Computed values

NbSn2PtTe8 [P2/m]
functional: MS1
remark: doubtful: it includes the strain energy of another functional's geometry
ΔE_f: -0.2 eV per atom

MnCdS2 [P-4m2], on the lattice of MnCoS2
functional: r²SCAN
magnetic moment: 1.2 μ_B/atom

Sc6Sn2O [P-3m1]
functional: SevenNet-0 (machine-learned potential)
bulk elastic modulus: 89 GPa

Mg2Hg3ZnS6 [P3m1]
functional: PBEsol
mass per unit volume: 5.362 g cm⁻³
mean NN distance: 2.453 Å
a-axis length: 4.049 Å
lattice constant c: 19.81 Å
mean distance d_avg of the 4 nearest atoms from the Mg site: 2.451 Å

scheelite-type YVO4 [I41/a], +2.4% biaxial strain in the (100) plane
functional: GLLB-SC
computed bandgap energy: 4.6 eV
experimental value: unstrained YVO4 (zircon, I41/amd): band gap 3.8 eV (single crystal, optical absorption and reflectance)

PtIrGeSi [Pm]
functional: BLYP
density of electronic states g(E) within roughly 0.2 eV on either side of the Fermi level: 0.178 states/eV per atom

NaAlS2 [R-3m]
functional: HSE06
electron effective mass m*: 0.28 m₀

Sn8Ge3Si5 [Pm]
functional: PET-OMAD-S (machine-learned potential)
θ_D from elastic constants: 240.9 K